Calculated properties

Crystal & Symmetry & Case & Theory & Remark & Result & lab value \\
\hline
Ca2MgNBi & P4/mmm & - & HSE06 & - & atomic volume 21 Å3/atom & - \\
Ga$_{2}$AuMgBa & Imm2 & - & LDA & - & DOS within ~0.2 eV of E$_{F}$ 0.485 states/eV per atom & - \\
CdCaK$_{2}$Sb$_{2}$ & P$\bar{4}$m2 & +1.2% uniaxial strain parallel to [100] & HSE06 & - & length of lattice vector c 8.379 Å; density ρ 3.720 g/cm^3; average distance from each atom to its closest neighbor 3.255 Å; min. K–1NN distance 3.640 Å; longest center-to-vertex distance in the K coordination polyhedron 3.907 Å; average strain perpendicular to the loading direction -0.252 % & - \\
Cd$_{2}$Cu$_{4}$SiGeS$_{8}$ & Pm & - & HSE06 & - & heat of formation -0.6 eV per atom & - \\
Bi$_{2}$SrO$_{6}$ & P$\bar{3}$1m & - & HSE06 & - & atomic volume 16 Å3/atom & volume = 15.77 Å³/atom (diffraction) \\
Nb$_{2}$Mg$_{2}$IBr$_{7}$ & Cm & - & r2SCAN+D3(BJ) & - & DOS within ~0.4 eV of E$_{F}$ 0.425 states/eV per atom & - \\
Zr$_{3}$SeTe$_{5}$ & P3m1 & biaxial ε$_{∥}$ = -1.6%, (0001) plane & HSE06+D3(BJ) & - & atomic volume 26 Å3/atom & - \\
CuZrP2 & P4/nmm & - & MS2 & doubtful: the average over energy may be far from the value at the Fermi level itself, and can even change the other way & DOS within ~0.2 eV of E$_{F}$ 0.318 states/eV per atom & - \\